K2H6SiO6 (space group R-3) by r2SCAN (remark: without LO-TO splitting) → highest zone-center phonon frequency 3654 cm⁻¹
P4Sn3 (space group P-43m) by PET-OMAD-S (machine-learned potential) (remark: without LO-TO splitting) → highest zone-center phonon frequency 400 cm⁻¹
tetragonal thallium indium ditelluride, P = 1.5 GPa by PBEsol (remark: without LO-TO splitting) → highest zone-center phonon frequency 187 cm⁻¹
Co2PdSn4 (space group R-3m) by HSE06 (remark: without LO-TO splitting) → highest zone-center phonon frequency 221 cm⁻¹
Y2C electride (space group R-3m), +1.6% biaxial strain in the (0001) plane by HSE12s (remark: without LO-TO splitting) → highest zone-center phonon frequency 385 cm⁻¹
Ge3MoNbTi3 (space group P4mm) by SevenNet-l3i5 (machine-learned potential) (remark: doubtful: it relaxed to a cell whose proportions differ from the given one's by over 8%; without LO-TO splitting) → highest zone-center phonon frequency 261 cm⁻¹
AlHf3N2 (space group Immm) by r2SCAN (remark: without LO-TO splitting) → highest zone-center phonon frequency 543 cm⁻¹
Ga6Si5 (space group R-3c), in the Al6Si5 lattice by PBEsol (remark: without LO-TO splitting) → highest zone-center phonon frequency 398 cm⁻¹
NO3Y4 (space group Pm-3m) by PBEsol (remark: without LO-TO splitting) → highest zone-center phonon frequency 424 cm⁻¹
AgCsF5 (space group C2/m) by r2SCAN (remark: without LO-TO splitting) → highest zone-center phonon frequency 604 cm⁻¹
GaAs (gallium(III) arsenide) (space group P42/mnm), +3.6% isotropic strain within the (001) plane by HSE06 (remark: without LO-TO splitting) → highest zone-center phonon frequency 269 cm⁻¹ [experiment: unstrained GaAs (F-43m): highest zone-centre phonon = 268.2 cm⁻¹ (far-infrared ellipsometry)]
PdAuIn2 (space group P-3m1), -3% biaxial strain in the (0001) plane by PBEsol (remark: without LO-TO splitting) → highest zone-center phonon frequency 173 cm⁻¹